DFT-PBEsol predicts that CdHgSSe (space group P3m1) has a lowest optical phonon at the zone centre (negative if imaginary) of 28.19 cm⁻¹.
EAM (force field) gives Co2CuAl (space group P3m1) a lowest optical phonon at the zone centre (negative if imaginary) of 78.39 cm⁻¹.
PBE+D3(BJ) gives NaCl-type CsI (+3% biaxial strain in the (001) plane, other dimensions held) a lowest optical phonon at the zone centre (negative if imaginary) of 50.30 cm⁻¹.
DFT-PBEsol predicts that GeHgSTe (space group P4/mmm) has a lowest optical phonon at the zone centre (negative if imaginary) of -190.6 cm⁻¹.
DFT-PBEsol gives a nanosheet of GeS (-1.2% uniaxial strain in its plane, at right angles to a shortest lattice vector) a lowest optical phonon at the zone centre (negative if imaginary) of 82.82 cm⁻¹.
DFT-PBE gives B2 AlCo (space group Pm-3m) (-0.5% biaxial strain in the (110) plane) a lowest optical phonon at the zone centre (negative if imaginary) of 325.4 cm⁻¹.
DFT-PBEsol predicts that Al2CaHfO6 (space group P4/mmm) has a lowest optical phonon at the zone centre (negative if imaginary) of -214.6 cm⁻¹.
DFT-PBE predicts that MoP2 (space group P6_3/mmc) has a lowest optical phonon at the zone centre (negative if imaginary) of 91.44 cm⁻¹.
PET-MAD-S 1.6 (machine-learned potential) gives Cd2PbSSe2 (space group P-3m1) (+3.6% biaxial strain in the (0001) plane) a lowest optical phonon at the zone centre (negative if imaginary) of -31.31 cm⁻¹.
DFT-r2SCAN predicts that GeMgN2 (space group P3m1) (+1.5% uniaxial strain along [0001]) has a lowest optical phonon at the zone centre (negative if imaginary) of 164.3 cm⁻¹.
DFT-r2SCAN predicts that AsBaLi (space group P-6m2) (remark: doubtful) has a lowest optical phonon at the zone centre (negative if imaginary) of 84.02 cm⁻¹.
DFT-PBE gives YScN2 (space group P4/mmm) (-3% uniaxial strain along [100]) a lowest optical phonon at the zone centre (negative if imaginary) of -189.2 cm⁻¹.
DFT-PBEsol predicts that PbS5Sn4 (space group I4/mmm) has a lowest optical phonon at the zone centre (negative if imaginary) of 27.53 cm⁻¹.
WC predicts that rutile GeO2 (-0.8% uniaxial strain along [100]) has a lowest optical phonon at the zone centre (negative if imaginary) of 107.5 cm⁻¹.
DFT-PBEsol gives MgO2Zn (space group P3m1) (-1% uniaxial strain along [0001]) a lowest optical phonon at the zone centre (negative if imaginary) of 132.3 cm⁻¹.
DFT-PBEsol gives GeN2Zn (space group R3m) (+2% uniaxial strain along [0001], other dimensions held) a lowest optical phonon at the zone centre (negative if imaginary) of 121.3 cm⁻¹.
DFT (LDA) predicts that α-OSn (space group P4/nmm) has a lowest optical phonon at the zone centre (negative if imaginary) of 114.4 cm⁻¹.
DFT-r2SCAN predicts that CaMoO6Sr2 (space group Fm-3m) (at 4.5 GPa) has a lowest optical phonon at the zone centre (negative if imaginary) of -193.4 cm⁻¹.
MACE-MPA-0 (machine-learned potential) predicts that HfSnTe4 (space group P-4m2) (remark: doubtful) has a lowest optical phonon at the zone centre (negative if imaginary) of 21.54 cm⁻¹.
PET-OMat-S (machine-learned potential) predicts that BiIn (space group P4/nmm) (-2.4% uniaxial strain along [001]) has a lowest optical phonon at the zone centre (negative if imaginary) of 28.14 cm⁻¹.
RPBE gives a nanosheet of MoS2 (-1.2% biaxial strain in its plane) a lowest optical phonon at the zone centre (negative if imaginary) of 273.3 cm⁻¹.
MACE-MPA-0 (machine-learned potential) predicts that O3Re (space group P6_322) has a lowest optical phonon at the zone centre (negative if imaginary) of 182.6 cm⁻¹.
SevenNet-l3i5+D3(BJ) (machine-learned potential) predicts that TaNbSb2 (space group Imm2) (remark: doubtful: it relaxed to a cell whose proportions differ from the given one's by over 8%) has a lowest optical phonon at the zone centre (negative if imaginary) of 90.26 cm⁻¹.
DFT-PBE gives cubic O3PbTi a lowest optical phonon at the zone centre (negative if imaginary) of -181.3 cm⁻¹.
PET-OMAD-S+D3(BJ) (machine-learned potential) predicts that spinel S2Ti (+0.75% biaxial strain in the (001) plane) has a lowest optical phonon at the zone centre (negative if imaginary) of 114.6 cm⁻¹.
PET-MAD-S 1.6 (machine-learned potential) predicts that rock-salt CV (+0.8% biaxial strain in the (001) plane) has a lowest optical phonon at the zone centre (negative if imaginary) of 480.6 cm⁻¹.
DFT-PBEsol predicts that NbP (space group I41md) has a lowest optical phonon at the zone centre (negative if imaginary) of 180.5 cm⁻¹.
PBE+D3(BJ) gives FeS (space group P4/nmm) a lowest optical phonon at the zone centre (negative if imaginary) of 255.3 cm⁻¹.
As measured, unstrained O2Sn (P42/mnm) has an electronic permittivity of 4.05 (average over crystal directions). As measured, unstrained O2Sn (rutile, P42/mnm) has a refractive index of 2.006. DFT-PBEsol predicts that anatase-type O2Sn (-1.5% biaxial strain in the (100) plane) has a lowest optical phonon at the zone centre (negative if imaginary) of 143.2 cm⁻¹, a mean electronic relative permittivity of 4.083 and a long-wavelength refractive index (mean over directions) of 2.021.
DFT-PBEsol predicts that O3SrTi (space group P4mm) has a lowest optical phonon at the zone centre (negative if imaginary) of -34.09 cm⁻¹.
MACE-MPA-0 (machine-learned potential) gives Cd3MgO6Zn2 (space group P31m) (+0.5% uniaxial strain along [11-20]) a lowest optical phonon at the zone centre (negative if imaginary) of 71.76 cm⁻¹.
PET-MAD-S 1.6 (machine-learned potential) gives Cd6SeTe5 (space group P-3m1) a lowest optical phonon at the zone centre (negative if imaginary) of 15.36 cm⁻¹.